Computed values

compound & space group & case & method & volume per atom [Å³/atom] & lab value \\
\hline
MnSmB$_4$ & Pbam & - & DFT (PBE) & 10.0 & volume 10.02 Å³/atom (diffraction) \\
wurtzite GaAs & P6$_3$mc & uniaxially strained by -0.8% along [1-100] & GFN1-xTB (tight binding) & 24.0 & unstrained GaAs (F-43m): volume 22.59 Å³/atom (diffraction) \\